LDA gives Lu₃ZrO [Pm-3m, cubic] (remark: without LO-TO splitting) a top zone-centre optical mode of 358 cm⁻¹.
r²SCAN gives indium sulphide [Fddd, orthorhombic] (remark: without LO-TO splitting) a top zone-centre optical mode of 308 cm⁻¹. When In2S3 (tetragonal defect spinel, I41/amd) is measured, the highest zone-centre phonon is 367 cm⁻¹ (Raman scattering).
SCAN+rVV10 gives MnNiPdO6 [P312] an enthalpy of formation of -1.20 eV per atom.
r²SCAN predicts that La₃ScS [Pm-3m, cubic] has an ω_max(Γ) of the simulation cell of 322.9 cm⁻¹.